| formula | space group | functional | remark | result | measured |
|---|---|---|---|---|---|
| BiRhTe | P2_1/c | r2SCAN meta-GGA | - | nearest neighbours (Rh–Te) 2.64 Å; nearest neighbours (Bi–Rh) 2.71 Å | - |
| FeRh2Pt8 | C2/m | r2SCAN meta-GGA | - | states at Fermi level with spin-orbit coupling 1.06 per eV per atom; cohesive energy with spin-orbit coupling 5.23 eV/atom | - |
| Mg4PuN5 | I4/m | r²SCAN shifted to the HSE06 gap | - | refractive index at long wavelengths 2.75; electronic permittivity 7.54; refractive index at 589 nm 3.10; birefringence at long wavelengths 0.102; birefringence at 589 nm 0.017; onset of direct absorption at 1 per μm 2.46 eV | - |
| silver gallium ditelluride | P-4m2 | r²SCAN+rVV10 | - | electrons per atom (filled shells, Ag 4d) 9.9; band centre from the valence band top (filled shells, Ag 4d) -4.20 eV; electrons per atom (filled shells, Ga 4s) 1.2; band centre from the valence band top (filled shells, Ga 4s) -7.45 eV; electrons per atom (filled shells, Ga 4p) 1.8; electrons per atom (filled shells, Te 5s) 1.7 | - |
| MnCrTe4 | P2/m | r²SCAN+rVV10 | - | electrons per atom (filled shells, Mn 3d) 5.5; band centre from the Fermi level (filled shells, Mn 3d) -3.34 eV; electrons per atom (filled shells, Cr 3d) 4.9; band centre from the Fermi level (filled shells, Cr 3d) -2.01 eV; electrons per atom (filled shells, Te 5s) 1.9; band centre from the Fermi level (filled shells, Te 5s) -11.13 eV | - |
| La3Sc2Ga4 | C2/m | r2SCAN meta-GGA | - | field gradient Vzz (Sc) -1.76 ×10²¹ V/m²; field gradient's asymmetry (Sc) 0.54; quadrupole coupling size (Sc) 9.36 MHz; highest NQR line (Sc) 1.94 MHz | - |
| Na3SnCl6 | R3 | r²SCAN+rVV10 | - | theoretical band gap 0.43 eV | - |
| Y3Au5Al6 | Pmmn | r2SCAN meta-GGA | - | nearest neighbours (Au–Al) 2.57 Å; nearest neighbours (Y–Au) 3.06 Å | - |
| Cs3La2BiSe6 | C2/m | r²SCAN+rVV10 | - | mean Bader basin volume (Cs) 38.7 Å³; mean Bader basin volume (La) 22.5 Å³; mean Bader basin volume (Bi) 24.6 Å³; mean Bader basin volume (Se) 39.0 Å³ | - |
| Ba2Ce3O8 | C2/m | r2SCAN meta-GGA | - | field gradient Vzz (Ba) -5.00 ×10²¹ V/m²; field gradient's asymmetry (Ba) 0.18; quadrupole coupling size (Ba) 28.5 MHz; highest NQR line (Ba) 14.3 MHz | - |
| Sr2Cu3AlGe4 | P-4m2 | r2SCAN meta-GGA | - | nearest neighbours (Cu–Ge) 2.49 Å; nearest neighbours (Al–Ge) 2.57 Å; nearest neighbours (Sr–Cu) 3.21 Å | - |
| Li3PaU3S8 | R-3m | r2SCAN meta-GGA | - | nearest neighbours (Pa–S) 2.73 Å; nearest neighbours (Li–S) 2.76 Å; nearest neighbours (U–S) 2.81 Å | - |
| SrZnSnF6 | P312 | r2SCAN meta-GGA | - | mean Bader basin volume (Sr) 17.2 Å³; mean Bader basin volume (Zn) 8.8 Å³; mean Bader basin volume (Sn) 20.9 Å³; mean Bader basin volume (F) 16.2 Å³ | - |
| Ra4YMn3O12 | R-3m | r²SCAN+U | - | states at the Fermi level per eV per atom of its element (Ra 6d) 0.055; states at the Fermi level per eV per atom of its element (Y 4d) 0.050; states at the Fermi level per eV per atom of its element (Mn 3d) 0.65; states at the Fermi level per eV per atom of its element (O 2p) 0.78 | - |
| Mg8AuSn2 | Immm | r2SCAN meta-GGA | - | plasma frequency 4.24 eV; rms Fermi velocity 7.81 ×10⁵ m/s; resistivity times mean free path 22.7 ×10⁻¹⁶ Ω m²; lowest plasma frequency 3.77 eV; highest plasma frequency 4.82 eV; resistivity times mean free path along best axis 18.8 ×10⁻¹⁶ Ω m² | - |
| BaIrInSn | R3m | HSE06 hybrid DFT | - | theoretical band gap 0.00 eV | - |
| molybdenum(IV) selenide | P-6m2 | r²SCAN+rVV10 | - | electron density of states mass 2.2 m_e; effective density of conduction states at 300 K 8e+19 per cm³; distance to the next conduction band 0.10 eV; hole mass 1.2 m_e; hole density of states mass 1.1 m_e; effective density of valence states at 300 K 2.9e+19 per cm³ | MoSe2 (P63/mmc): hole mass 0.6 m_e (monolayer, 80 K, micro-ARPES) |
| Mn9Au31 | P4/m | r2SCAN meta-GGA | - | elastic constant (C11) 178 GPa; elastic constant (C12) 115 GPa; elastic constant (C13) 129 GPa; elastic constant (C33) 169 GPa; elastic constant (C44) 50.8 GPa; elastic constant (C66) 31.6 GPa | - |
| Cs2NaRuF6 | Fm-3m | r2SCAN meta-GGA | - | mean Bader basin volume (Cs) 30.6 Å³; mean Bader basin volume (Na) 8.5 Å³; mean Bader basin volume (Ru) 12.0 Å³; mean Bader basin volume (F) 14.3 Å³ | - |
| CsHg2MnCl8 | P-1 | r²SCAN+U+rVV10 shifted to the HSE06 gap | - | refractive index at 589 nm (at 32° from a) 1.79; refractive index at 589 nm (at 39° from b) 2.01; refractive index at 589 nm (at 24° from c) 2.15 | - |
| Sc5As3 | Pnma | r2SCAN meta-GGA | - | resistivity times mean free path along worst axis 53.6 ×10⁻¹⁶ Ω m² | - |
| Na2MnAuBr6 | P1 | r²SCAN+U+rVV10 shifted to the HSE06 gap | - | theoretical onset above band gap 0.07 eV; onset of direct absorption at 10 per μm 0.70 eV; direct absorption at 589 nm 9.2 per μm; efficiency of an ideal solar cell 0.5 μm thick by direct absorption 19.1 % | - |
| Dy2Te4SO14 | P-1 | r2SCAN meta-GGA | - | formation energy -1.93 eV/atom | - |
| Y4SnTe2Se | P2/m | r²SCAN+rVV10 | metallic, and in good metals electrons carry most of the heat | bulk over shear modulus 1.69; longitudinal sound speed 4.47 km/s; transverse sound speed 2.57 km/s; mean sound speed 2.86 km/s; Debye temperature 280 K; minimum lattice thermal conductivity 0.58 W/(m K) | - |